{"compound": "Cs₄Pd₂Sn₉", "space_group": "I4mm, #107", "method": "PBE", "magnetization M [μ_B/atom]": 0.00}
{"compound": "BrCl₃H₂O", "space_group": "Cm, #8", "method": "r2SCAN", "calculated density [g/cc]": 1.99, "E_compound − E_competing phases [meV per atom]": 48}
{"compound": "F₆NiPdRb₂", "space_group": "I4/mmm, #139", "system": "transition: Néel", "method": "r2SCAN+U fit to orders", "θCW (fit to energies of magnetic configurations) [K]": -68, "spin-wave bandwidth (total-energy mapping method) [meV]": 18, "magnon velocity from energy mapping [km/s]": 10.8}
{"compound": "Pb3(AsO4)2", "space_group": "C2", "measured": "Pb3(AsO4)2 (P21/c): formation enthalpy = -1780.2 kJ/mol, or -1.4193 eV/atom (298 K)", "method": "PBE", "E_form [eV atom⁻¹]": -1.30}
{"compound": "AcOCl", "space_group": "P4/nmm", "method": "HSE06", "calculated smallest direct gap [eV]": 5.75}
{"compound": "CuGaTe₄Zn₂", "space_group": "I4̄2m, #121", "method": "DD-r2SCANH with spin-orbit coupling", "calculated electronic band gap [eV]": 1.55}
{"compound": "CsO₄Tc", "space_group": "Pnma, #62", "method": "r2SCAN", "calculated density [g/cc]": 4.02, "E_compound − E_competing phases [meV per atom]": -155, "E_coh per atom [eV atom⁻¹]": 4.91}
{"compound": "Al₃Pt₂", "space_group": "P3̄m1, #164", "measured": "formation enthalpy = -475 kJ/mol (quoted from the de Boer and Pretorius compilations)", "method": "r2SCAN", "E_form [eV atom⁻¹]": -1.08}
{"compound": "GdLiO₆Ti₂", "space_group": "P2₁/m, #11", "method": "r2SCAN+U", "calculated density [g/cc]": 5.46, "E_compound − E_competing phases [meV per atom]": 40}
{"compound": "AuLaSn", "space_group": "P6̄m2, #187", "system": "ISPIN = 1", "method": "r2SCAN", "calculated density [g/cc]": 9.54, "E_coh per atom [eV atom⁻¹]": 4.45, "total density of states (TDOS) at EF [per eV per atom]": 0.243}
{"compound": "EuO₄Sb", "space_group": "P2/c, #13", "method": "the Hubbard-I limit (on PBEsol, with multiplets scaled to measurement)", "energy to transfer an electron from the filled bands into the 4f shell [eV]": 3.44, "rare-earth valence (Hubbard-I)": 3}
{"compound": "Ga₂PdS₄", "space_group": "Imma, #74", "method": "HSE06", "calculated electronic band gap [eV]": 0.56}
{"compound": "FeInO₅Sr₂", "space_group": "Ima2, #46", "system": "transition: Néel", "method": "r2SCAN fit to orders", "mean-field Néel temperature T_N from energy mapping [K]": 716, "θCW (fit to energies of magnetic configurations) [K]": -729, "spin-wave bandwidth (total-energy mapping method) [meV]": 73, "magnon velocity from energy mapping [km/s]": 32.2}
{"compound": "ClF₂RbSn", "space_group": "Cm, #8", "method": "rev-vdW-DF2", "magnetization M [μ_B/atom]": 0.00}
{"compound": "Cl₆Cr₂CsRb", "space_group": "P2₁, #4", "method": "r2SCAN", "magnetization M [μ_B/atom]": 0.00}
{"compound": "GeO₆PdTe", "space_group": "P312, #149", "method": "r2SCAN", "ferromagnetic stabilization energy relative to the lowest competing magnetic order [meV per magnetic atom]": -42}